| formula | symmetry | theory | remark | mean atomic volume [Å³/atom] | experimental value |
|---|---|---|---|---|---|
| tetragonal Ba₂Ca₂HfTi₃O₁₂ | P-4 | DFT (LDA) | - | 12.0 | - |
| Pt2Si | I4/mmm | MACE-MPA-0 (machine-learned potential) | doubtful | 15.6 | volume 15.49 Å³/atom (diffraction) |
| orthorhombic Cu₃PAs | Pmm2 | PET-OMAD-S (machine-learned potential) | - | 15.7 | - |
| monoclinic CuTe₂Br | P2₁/c | DFT-PBE | - | 31.9 | volume 28.44 Å³/atom (diffraction) |